DFT results

trigonal NbPt3S3Se5 in P3m1, [0001] axis strained uniaxially by +1.5% | rVV10 | volume 21.6 Å³ per atom
orthorhombic IrNb2O8Ru in Imm2, +1% equibiaxial strain in (001) | r²SCAN | volume 11.4 Å³ per atom
monoclinic iron dichloride in P21 | r²SCAN+rVV10 (remark: not the ground state) | volume 21.1 Å³ per atom; vs measured: FeCl2 (R-3m): volume = 21.91 Å³/atom (diffraction)
c-boron nitride | PET-MAD-S 1.6 (machine-learned potential) | volume 5.9 Å³ per atom; vs measured: volume = 5.91 Å³/atom (diffraction)
TaIr2Al3 in P4/mmm | GGA-PBEsol | volume 14.4 Å³ per atom
TaTiW2 in Fm-3m | PET-OMat-S (machine-learned potential) | volume 16.6 Å³ per atom
Ta3B4 in Immm | PET-OMat-S (machine-learned potential) | volume 10.4 Å³ per atom; vs measured: volume = 10.30 Å³/atom (diffraction)
hexagonal PoZr in P63/mmc | PET-MAD-S 1.6 (machine-learned potential) | volume 26.7 Å³ per atom; vs measured: volume = 24.30 Å³/atom (diffraction)